PET-OMat-S (machine-learned potential) predicts that half-Heusler HfPtGe has a longitudinal sound speed in the polycrystalline material of 4.233 km/s, a shear sound speed (polycrystalline) of 2.134 km/s and a θD^el of 264.1 K.
rVV10 predicts that AuGeSeS2 [C2/m, No. 12] has a theoretical band gap of 0.0 eV.
GFN1-xTB (tight binding) predicts that Ga2AlP3 [I-4m2, No. 119] (+3% biaxial strain in the (001) plane, other dimensions held) has an E(ε) − E(0) of 18.00 meV/atom and an average of the two in-plane principal stresses (tension taken as positive) of 4.057 GPa.
PET-OMat-S (machine-learned potential) predicts that Mn2Bi [P4/nmm, No. 129] (remark: not the ground state) has a bulk modulus of 54 GPa.
LDA predicts that GaSe [P6_3/mmc, No. 194] has a theoretical band gap of 0.0 eV. As measured, GaSe (P-6m2) has a band gap of 2.1 eV (10 K, indirect gap).
PBEsol+D3 gives BeAlGaTe3Se [P1, No. 1] a hole effective mass (harmonic mean over directions) of 0.284 m_e.
OFR2 gives bcc Au a near-Fermi-level density of states (DOS, window half-width ≈ 0.2 eV) of 0.277 states/eV per atom, a mean Fermi velocity ⟨vF⟩ of 14.17 10⁵ m/s, a direction-averaged Drude plasma frequency of 9.279 eV and a ρ0λ averaged over transport directions of 8.182 10⁻¹⁶ Ω m². Experiment gives Au (Fm-3m) a plasma energy of 8.89 eV (Drude fit to optical data).
r2SCAN+rVV10 gives NbF4 [I4/mmm, No. 139] (+2% uniaxial strain along [100], other dimensions held) a lowest Γ-point phonon frequency excluding acoustic modes (imaginary reported as negative) of 51.00 cm⁻¹.
r2SCAN+SOC predicts that Zr6PtAg [Pm-3, No. 200] has a near-Fermi-level density of states (DOS, window half-width ≈ 0.2 eV) of 1.043 states/eV per atom.
SCAN predicts that Ta3Cr2 [I4/mmm, No. 139] has a near-Fermi-level density of states (DOS, window half-width ≈ 0.2 eV) of 1.125 states/eV per atom.
PBEsol predicts that Nb5Zn [Cmmm, No. 65] has a shear sound speed (polycrystalline) of 2.499 km/s and a θD^el of 326.4 K.
MACE-MPA-0 (machine-learned potential) gives Be2SiGeP3Sb [P1] a shear sound speed (polycrystalline) of 3.415 km/s and a θD^el of 423.7 K.
PBEsol predicts that Cs2SrHgCl6 [Fm-3m, No. 225] has a GH of 8.78 GPa, a Young's modulus (Voigt–Reuss–Hill average) of 23.85 GPa, an elastic modulus C11 of 46.53 GPa, an elastic modulus C12 of 18.66 GPa and an elastic modulus C44 of 6.39 GPa.
DD-RSH-CAM predicts that ordered Mg0.75Cd0.25O [Pmmm, No. 47] (-0.75% uniaxial strain along [100]) has a theoretical smallest direct gap of 6.002 eV.
rVV10 gives C3BrN [P2_1/m, No. 11] an effective mass of electrons of 0.96 m_e.
HSE06 predicts that Sc3ZrO [Pm-3m] (on the lattice of Y3ZrO) has a theoretical band gap of 0.0 eV.